Calculated properties

Yttrium-site hafnium in a sheet of I<sub>3</sub>Y (site fraction 1/8) was studied in HSE06 hybrid DFT, where its theoretical maximum gap around the Fermi energy equals 2.669 eV, its theoretical HOMO-LUMO gap equals 1.250 eV, its net spin magnetization integrated over the cell equals 1 μ_B and its max. atomic spin moment m<sub>s</sub> equals 0.655 μ_B.
Germanium-site antimony in melilite-type Ge<sub>2</sub>MnOS<sub>6</sub>Sr<sub>2</sub> (site fraction 1/8) was studied in GW (G0W0 from r²SCAN) (remark: not the ground state; doubtful), where its theoretical maximum gap around the Fermi energy equals 1.645 eV. As measured, undoped Ge2MnOS6Sr2 (P-421m) has a band gap of 3.2 eV (powder, diffuse reflectance).
Ba<sub>2</sub>LaO<sub>6</sub>Ta in R-3, rhombohedral was studied in r²SCAN0, where its theoretical maximum gap around the Fermi energy equals 6.255 eV and its theoretical HOMO-LUMO gap equals 6.255 eV.
Within HSE06 hybrid DFT, the neutral tellurium vacancy (site 2 of 5) in Cd<sub>2</sub>SeTe<sub>5</sub>Zn<sub>4</sub> in P3m1, trigonal (36-atom supercell) is found to have a theoretical maximum gap around the Fermi energy of 1.206 eV and a theoretical HOMO-LUMO gap of 1.206 eV.
The neutral oxygen vacancy in As<sub>2</sub>FeO in Pmc2<sub>1</sub>, orthorhombic (32-atom supercell) was studied in evGW0@r²SCAN, where its theoretical maximum gap around the Fermi energy equals 0.836 eV and its theoretical HOMO-LUMO gap equals 0.836 eV.
MnO<sub>4</sub>U in Imma, orthorhombic was studied in M05-2X (remark: doubtful), where its theoretical maximum gap around the Fermi energy equals 4.983 eV.
Within MGGAC, Te substituting for Cl (site 2 of 2) in NiCl2 in P63mc (1 in 16) (remark: doubtful) is found to have a theoretical maximum gap around the Fermi energy of 0.697 eV. In the lab, undoped NiCl2 (R-3m) shows a band gap of 4.7 eV (single crystal, 100 K, photoconductivity).
Tantalum-site tin in Mg<sub>2</sub>N<sub>3</sub>Ta in C2/m, monoclinic (site fraction 1/6) was studied in HSE06 hybrid DFT, where its theoretical maximum gap around the Fermi energy equals 2.441 eV and its theoretical HOMO-LUMO gap equals 0.000 eV.
Within vdW-DF3-opt1, C<sub>2</sub>N<sub>4</sub>Si in Pn-3m, cubic is found to have a theoretical maximum gap around the Fermi energy of 4.253 eV and a theoretical HOMO-LUMO gap of 4.253 eV.
Br substituting for Cl in EuFCl in P4/nmm (1 in 8) was studied in HSE06 hybrid DFT, where its theoretical maximum gap around the Fermi energy equals 2.891 eV, its theoretical HOMO-LUMO gap equals 2.891 eV, its net spin magnetization integrated over the cell equals 56 μ_B and its max. atomic spin moment m<sub>s</sub> equals 6.865 μ_B.
Within HISS, cinnabar-type HgTe is found to have a theoretical maximum gap around the Fermi energy of 1.575 eV and a theoretical HOMO-LUMO gap of 1.575 eV. When HgTe (zincblende, F-43m) is measured, the band gap is 0.0 eV (298 K, zero-gap, direct).
Within HSE12, oxygen-site phosphorus (next to 2 Ta) in cubic pyrochlore Ca<sub>2</sub>O<sub>7</sub>Ta<sub>2</sub> (site fraction 1/28) is found to have a theoretical maximum gap around the Fermi energy of 1.632 eV, a theoretical HOMO-LUMO gap of 1.632 eV, a net spin magnetization integrated over the cell of 1 μ_B and a max. atomic spin moment m<sub>s</sub> of 0.471 μ_B.
HfS<sub>8</sub>Sn<sub>2</sub>Zr in I-4m2, tetragonal was studied in DFT (PBEsol), where its theoretical maximum gap around the Fermi energy equals 0.726 eV and its theoretical HOMO-LUMO gap equals 0.726 eV.
Within HSE06 hybrid DFT, strontium-site barium in BiLiSr in Pnma, orthorhombic (site fraction 1/8) is found to have a theoretical maximum gap around the Fermi energy of 1.040 eV and a theoretical HOMO-LUMO gap of 1.040 eV.
Sodium-site potassium in AgF<sub>6</sub>Na in R-3, rhombohedral (site fraction 1/4) was studied in r2SCAN meta-GGA, where its theoretical maximum gap around the Fermi energy equals 1.855 eV and its theoretical HOMO-LUMO gap equals 1.855 eV.
Within r²SCAN0, a neutral manganese-on-rubidium antisite in Mn<sub>3</sub>Rb<sub>2</sub>Se<sub>4</sub> in Ibam, orthorhombic (36-atom supercell) (remark: not the ground state; doubtful: the moment doesn't fit the electron count, so bands are partly filled on this k-mesh) is found to have a theoretical maximum gap around the Fermi energy of 2.365 eV, a theoretical HOMO-LUMO gap of 0.000 eV, a net spin magnetization integrated over the cell of 64.5 μ_B and a max. atomic spin moment m<sub>s</sub> of 4.555 μ_B.
Within DD-r²SCANH, a neutral O vacancy (4-fold site) in BaPbHgO2Br2 in Cm (28-atom cell) is found to have a theoretical maximum gap around the Fermi energy of 4.003 eV and a theoretical HOMO-LUMO gap of 4.003 eV.
Selenium-site chlorine in skippenite (Bi<sub>2</sub>Se<sub>2</sub>Te) (site fraction 1/14) was studied in HSE06+D3(BJ) (remark: doubtful: the k-mesh, or the interpolation on it, may be too coarse), where its theoretical maximum gap around the Fermi energy equals 1.136 eV. As measured, undoped Bi2Se2Te (alloy, R-3m) has a band gap of 0.25 eV (ARPES at 10-80 K).
Within r²SCAN+rVV10, gallium-site cobalt in cubic spinel Ga<sub>2</sub>O<sub>4</sub>Zn (site fraction 1/8) is found to have a theoretical maximum gap around the Fermi energy of 2.340 eV and a theoretical HOMO-LUMO gap of 2.340 eV.
IRb<sub>4</sub>Sn<sub>2</sub>Te<sub>9</sub> in P1, triclinic (far configuration) was studied in HSE06 hybrid DFT, where its theoretical maximum gap around the Fermi energy equals 0.882 eV and its theoretical HOMO-LUMO gap equals 0.882 eV.
Within QSGW, As<sub>4</sub>Be<sub>2</sub>SiSn in I-4, tetragonal is found to have a theoretical maximum gap around the Fermi energy of 1.498 eV and a theoretical HOMO-LUMO gap of 1.498 eV.
A neutral phosphorus self-interstitial in Al<sub>3</sub>Ga<sub>2</sub>In<sub>3</sub>P<sub>8</sub> in Pm, monoclinic (32-atom supercell) was studied in BEEF-vdW (remark: doubtful), where its theoretical maximum gap around the Fermi energy equals 0.361 eV.
A neutral phosphorus-on-arsenic antisite (site 1 of 5) in As<sub>5</sub>Ga<sub>6</sub>InP<sub>2</sub> in Imm2, orthorhombic (28-atom supercell) was studied in HSE06 hybrid DFT, where its theoretical maximum gap around the Fermi energy equals 1.437 eV and its theoretical HOMO-LUMO gap equals 1.437 eV.
Within HSE06 hybrid DFT, oxygen-site phosphorus in a sheet of GeO (site fraction 1/16) is found to have a theoretical maximum gap around the Fermi energy of 2.555 eV and a theoretical HOMO-LUMO gap of 0.000 eV.